Computed values

## rhombohedral Sn2ZnCa4 (space group R-3m), Si atom occupying a Sn lattice site (Si(Sn)), substituted fraction x = 1/8
SOGGA results
calculated gap between filled and empty levels: 0.000 eV

## IrO2 (space group Pa-3), Zn substituting for Ir, 1 in 16
HSE results
substitution energy: -0.37 eV

## rhombohedral ordered Cd0.8Hg0.2Se0.4Te0.6 (space group R3m), (010) face, t_film = 6.7 Å
HSE results
surface energy: 0.24 J/m²

## orthorhombic Ir4FeY2P3 (space group C222), Au atom occupying an Ir lattice site (Au(Ir)) (site 2 of 3), substituted fraction x = 1/12
r²SCAN results
lattice constant a: 5.713 Å
lattice constant b: 5.735 Å
lattice constant c: 9.927 Å
mean distance from the doped site to its 4 nearest neighbours: 2.580 Å
change in volume per atom: 1.310 %

## orthorhombic GaBNP (space group Pmc21)
r²SCAN results
calculated widest gap near the Fermi level: 0.754 eV
calculated gap between filled and empty levels: 0.754 eV

## orthorhombic V2Mg3O8 (space group Cmce), Na atom occupying a vanadium lattice site (Na(V)), substituted fraction x = 1/4
GGA-PBEsol results
net spin moment of the cell: 4 μB
largest spin moment on one atom: 0.917 μB

## Rb2TiF5 (space group Immm), (010) surface, 9.5 Å film
r²SCAN results
density of states within about 0.2 eV of the Fermi level: 0.162 states/eV per atom
spin polarisation near the Fermi level: 99.94 %
largest spin moment on one atom: 0.962 μB

## YSc2H3I6 (space group Cm)
PET-OMat-S+D3(BJ) (machine-learned potential) results
bulk modulus: 31 GPa

## tetragonal ZnPd2Ta (space group P4/mmm), (110) face, t_film = 6.0 Å
mBEEF results
work function: 4.42 eV

## tetragonal AlAgMg2S4 (space group I-42m), (100) face, t_film = 11.3 Å
r²SCAN results
surface energy: 0.94 J/m²

## orthorhombic NiCo2Rb2S4 (space group Fmmm), neutral Ni vacancy defect (Vac(Ni)), 36-atom supercell, elemental reference states
PET-OMat-S (machine-learned potential) results
formation energy: 1.72 eV

## orthorhombic In2Sr3P4 (space group Pnnm), (001) face, t_film = 6.4 Å
GGA-PBEsol results
surface energy: 0.92 J/m²

## monoclinic Ga2Sc4Ge3O15 (space group Cc)
GGA-PBEsol results
bulk modulus: 151 GPa

## tetragonal Al8Fe4Hf (space group I4/mmm)
r²SCAN results
density of states within about 0.4 eV of the Fermi level: 0.433 states/eV per atom
spin polarisation near the Fermi level: -23.22 %
largest spin moment on one atom: 1.847 μB

## orthorhombic SnNa2Cl4 (space group Cmmm)
GGA-PBEsol results
density: 2.744 g/cm³
mean distance to the nearest neighbour: 2.823 Å
lattice constant a: 7.926 Å
lattice constant b: 11.49 Å
lattice constant c: 4.073 Å
mean distance from Cl to its 4 nearest neighbours: 2.841 Å

## tetragonal Ir4FeRu4 (space group I4/mmm)
r²SCAN results
remark: doubtful
shear modulus (Hill average): 188.2 GPa
Young's modulus (Hill average): 471.5 GPa
elastic constant C11: 596.2 GPa
elastic constant C12: 134.9 GPa
elastic constant C13: 224.4 GPa
elastic constant C33: 501.0 GPa

## tetragonal Zn2AuMg (space group I-4m2), (100) face, t_film = 8.1 Å
HSE results
remark: doubtful
density of states within about 0.2 eV of the Fermi level: 0.245 states/eV per atom

## orthorhombic Cs4HBr3 (space group Cmmm), Te atom occupying a Br lattice site (Te(Br)) (site 1 of 2), x_Te = 5.56%
DFT-LDA results
net spin moment of the cell: 1 μB
largest spin moment on one atom: 0.734 μB

## ceria (CeO2) (space group Fm-3m), neutral native Ce interstitial (Ce(i)), supercell size: 24 atoms
PBE0 results
calculated widest gap near the Fermi level: 2.297 eV
calculated gap between filled and empty levels: 0.514 eV
net spin moment of the cell: 4 μB
largest spin moment on one atom: 1.003 μB
measured: undoped CeO2 (cubic, Fm-3m): band gap = 3.2 eV

## rhombohedral Sb4Se3 (space group R-3m), neutral Sb vacancy defect (Vac(Sb)) (3-fold site), 28-atom cell, Sb-rich growth conditions
BLYP+D3 results
remark: doubtful: it includes the strain energy of another functional's geometry
formation energy: 1.30 eV

## orthorhombic PtK2Sb2 (space group Cmcm), (010) face, t_film = 14.5 Å
PET-MAD-S 1.6 (machine-learned potential) results
surface energy: 0.24 J/m²

## 2H-SnS2 (space group P-3m1), N substituting for S, 1 in 18
HSE06@PBE results
calculated widest gap near the Fermi level: 1.710 eV
calculated gap between filled and empty levels: 1.710 eV
measured: undoped SnS2 (P-3m1): band gap = 2.28 eV (single crystal, 300 K, indirect, XPS and IPES)

## monoclinic Ti3Pb2SrO9 (space group Pm), Zr atom occupying a Ti lattice site (Zr(Ti)) (site 2 of 3), substituted fraction x = 1/6
r2SCAN+SOC results
remark: doubtful: the cell isn't fully relaxed
substitution energy: -0.73 eV

## 3R β-CuCNS (space group R3m), Sb atom occupying a C lattice site (Sb(C)), substituted fraction x = 1/8
HSE results
calculated gap between filled and empty levels: 1.237 eV
net spin moment of the cell: 1 μB
largest spin moment on one atom: 0.599 μB

## ramsdellite TiO2 (space group Pnma)
r2SCAN0 results
calculated widest gap near the Fermi level: 5.218 eV
calculated gap between filled and empty levels: 5.218 eV
measured: TiO2 (phase not stated): band gap = 3.0 eV (298 K)

## monoclinic Cd2MgSTe2 (space group Cm), (010) face, t_film = 8.8 Å
HSE results
calculated smallest direct gap: 2.748 eV

## WMo2Co2 (space group I4mm), (110) surface, 10.9 Å film
r2SCAN+rVV10 results
density of states within about 0.2 eV of the Fermi level: 0.736 states/eV per atom
spin polarisation near the Fermi level: -30.36 %
largest spin moment on one atom: 1.651 μB

## tetragonal CoRu3Sc4 (space group I4/mmm), (100) face, t_film = 8.9 Å
HSE results
work function: 3.83 eV

## SnPt2O6, neutral O vacancy (next to 3 Pt) in a sheet, 27-atom cell, from the pure elements
HSE results
formation energy: 2.44 eV

## tetragonal AlCo2Ta2Sb (space group I-42d), (110) face, t_film = 6.1 Å
HSEsol+SOC results
remark: doubtful: it includes the strain energy of another functional's geometry
surface energy: 2.75 J/m²

## rhombohedral ZrSe2 (space group R-3m), nanosheet, 1L nanosheet
N12-SX results
electron affinity: 4.79 eV
measured: ZrSe2 (P-3m1): electron affinity = 5.02 eV ((001) face, photoemission threshold minus known band gap)

## MgCdSSe (space group Pmn21)
r²SCAN results
formation energy: -1.19 eV per atom